[HSE06+D3] sulfurous anhydride (SO2) (space group Aea2), pressure: 3 GPa (remark: without LO-TO splitting): highest zone-center phonon = 1343 cm-1 [experiment: SO2 (Aea2) at ambient pressure: highest zone-centre phonon 1322 cm⁻¹ (infrared absorption)]
[r²SCAN] Ba2SrPbSe4 (space group P2/m), (001)-plane biaxial strain: +2.25% (remark: without LO-TO splitting): highest zone-center phonon = 139 cm-1
[r2SCAN+D3(BJ)] B2PAs (space group I-42d), -4.5% uniaxial strain along [110], other dimensions held (remark: without LO-TO splitting): highest zone-center phonon = 850 cm-1
[r²SCAN] HfGe3O8 (space group C2/m) (remark: without LO-TO splitting): highest zone-center phonon = 832 cm-1
[SevenNet-l3i5 (machine-learned potential)] SrTi2Ir3 (space group P4/mmm), on the lattice of LaTi2Ir3 (remark: without LO-TO splitting): highest zone-center phonon = 271 cm-1
[DFT-LDA] Cd5S3Te2 (space group I-4m2) (remark: without LO-TO splitting): highest zone-center phonon = 287 cm-1
[GGA-PBEsol] HfPbGe2O8 (space group Cmmm) (remark: without LO-TO splitting): highest zone-center phonon = 776 cm-1
[HSE] Ca2Pd3In (space group R-3m) (remark: without LO-TO splitting): highest zone-center phonon = 231 cm-1
[rVV10] CaMgBiBr (space group R-3m), at the lattice parameters of CaMgBiI (remark: without LO-TO splitting): highest zone-center phonon = 228 cm-1
[r²SCAN] LaPdPb2Si (space group I4mm), at the lattice parameters of LaPdGe2Si (remark: without LO-TO splitting): highest zone-center phonon = 496 cm-1
[AM05] AuSn2Sb (space group R-3m) (remark: without LO-TO splitting): highest zone-center phonon = 116 cm-1
[Stillinger-Weber (force field)] Cd2ZnSeTe2 (space group I-4m2) (remark: without LO-TO splitting): highest zone-center phonon = 266 cm-1
[rVV10] TaNbO2Br4I2 (space group Cm), uniaxially strained by -0.8% along [001] (remark: without LO-TO splitting): highest zone-center phonon = 424 cm-1
[r²SCAN] Bi2OS2 (space group Ibam), +1.5% shear strain between [100] and [001] (remark: without LO-TO splitting): highest zone-center phonon = 448 cm-1
[MACE-MPA-0 (machine-learned potential)] Ca2Sc6O (space group Fm-3m) (remark: without LO-TO splitting): highest zone-center phonon = 298 cm-1
[DFT-LDA] C2INO (space group P-1), on the lattice of C2BrNO (remark: without LO-TO splitting): highest zone-center phonon = 2240 cm-1
[GGA-PBEsol] V6NiPt (space group Pm-3), on the lattice of Ta6NiPt (remark: without LO-TO splitting): highest zone-center phonon = 176 cm-1
[r²SCAN] Bi2ZrO5 (space group Cmc21) (remark: without LO-TO splitting): highest zone-center phonon = 802 cm-1
[rVV10] Hf3Te2 (space group I4/mmm), uniaxially strained by +3% along [100] (remark: without LO-TO splitting): highest zone-center phonon = 165 cm-1
[r²SCAN] GaAlAsSb (space group P3m1), pressure: 8 GPa (remark: without LO-TO splitting): highest zone-center phonon = 375 cm-1
[r²SCAN] barium monoselenide (BaSe) (space group P63/mmc) (remark: without LO-TO splitting): highest zone-center phonon = 153 cm-1 [experiment: BaSe (Fm-3m): highest zone-centre phonon 100 cm⁻¹ (infrared reflection TO mode)]
[optPBE-vdW] PdAlSb (space group F-43m) (remark: without LO-TO splitting): highest zone-center phonon = 183 cm-1
[GGA-PBEsol] magnesium molybdate (MgMoO4) (space group Cmcm) (remark: without LO-TO splitting): highest zone-center phonon = 951 cm-1
[GGA-PBEsol] CdSnSb2 (space group I-42d), -2.4% biaxial strain in the (100) plane (remark: without LO-TO splitting): highest zone-center phonon = 183 cm-1